formula	space group	case	theory	remark	CBM depth below vacuum [eV]	experiment
AgBi2O3F	P21/m	(010) surface, 5.3 Å film	HSE	-	2.80	-
(101̄0) B8 BaO surface	-	9.7 Å thick film	r²SCAN	-	0.55	BaO (Fm-3m): electron affinity = 0.57 eV (powder, quoted from Tsou and Hensley)
(112̄0) rhombohedral CdHgZn₃Te₅ surface	R3m	8.8 Å thick film	GGA-PBEsol	-	3.80	-
(010) orthorhombic InGa₄PAs₄ surface	Imm2	4.0 Å thick film	mTASK	-	2.97	-
(010) orthorhombic Ag₂SiTe₃ surface	Cmc2₁	7.6 Å thick film	mTASK	-	3.35	-
(100) tetragonal Pb₃Sn₂SeTe₄ surface	I4/mmm	8.9 Å thick film	GGA-PBEsol	-	4.11	-
NaBeP	P4/nmm	(100) surface, 9.4 Å film	HSE	-	2.21	-
WMoSSe3	-	neutral Se vacancy (site 1 of 3) in a sheet, 36-atom cell	GGA-PBEsol	doubtful	4.50	-
(010) monoclinic ZrVS₄ surface	Pc	6.0 Å thick film	BLYP	-	5.01	-
(101̄0) trigonal CaSn₂Te₃ surface	P3̄m1	3.9 Å thick film	HSE	-	4.03	-
InAlNSb	P3m1	(11-20) surface, 5.8 Å film	r²SCAN	-	4.76	-
(010) orthorhombic Pb₂SSe surface	Fmmm	15.0 Å thick film	BEEF-vdW	-	3.77	-
(100) orthorhombic Hg₃Zn₂Te₅ surface	Imm2	4.5 Å thick film	r2SCAN+D4	-	3.45	-
(112̄0) rhombohedral Hg₂Zn₃Se₂Te₃ surface	R3m	4.3 Å thick film	DFT-LDA	-	3.76	-
(100) tetragonal AgCuIn₂Te₄ surface	I4̄2m	15.8 Å thick film	DFT-LDA	-	4.99	-
(010) monoclinic TiSnS₄ surface	P2₁/c	9.2 Å thick film	HISS	-	4.86	-